DFT results

* Sb1 Sc1 Se2 Te1, 2D sheet, two monolayers in the same orientation, tellurium above selenium: PBE+D3(BJ) lattice constant a 3.979 Å, average distance from each atom to its closest neighbor 2.799 Å, z_max − z_min of the atomic positions 17.17 Å, centre-to-centre interlayer spacing 10.39 Å
* InAlGaN3 (Pmm2), 1 + 1 superlattice: HSE06@PBE calculated Eg 2.12 eV
* Re1 Se4 W1 (P-6m2): PBE+D3(BJ) density of states N(E) averaged over approximately EF ± 0.4 eV 0.482 states/eV per atom
* Br1 Cs2 I1 (P4/mmm), 1/1 superlattice: PBEsol average electron effective mass 0.30 m_e
* K1 Sb1 Sn1 (P6_3mc): PET-OMAD-S (machine-learned potential) atomic volume 35.6 Å³ per atom; vs experiment: volume 35.89 Å³/atom (diffraction)
* Mg1 O6 Sn2 Zn1 (Pm), 2/2 superlattice: PBEsol (remark: doubtful) mh* (harmonic average over directions) 0.677 m_e
* N2 Ta1 Zr1 (C2/m): r2SCAN density of states N(E) averaged over approximately EF ± 0.4 eV 0.325 states/eV per atom
* Ge4 Si2 Sn1 Ti1 (P222_1), 2/2 superlattice: PET-MAD-S 1.6 (machine-learned potential) heat of formation 0.18 eV atom⁻¹
* K2 P1 Pb2 Sb1 (P3m1): HSE06@PBE calculated Eg 0.52 eV
* defect chalcopyrite CdAl2S4 (I-4): PBEsol (remark: doubtful: it includes the strain energy of another functional's geometry) heat of formation -0.99 eV atom⁻¹
* HfWC (P3m1): PBE density of states N(E) averaged over approximately EF ± 0.4 eV 0.428 states/eV per atom
* Co2Pd2GeSi3 (Pm): PBEsol atomic volume 13.2 Å³ per atom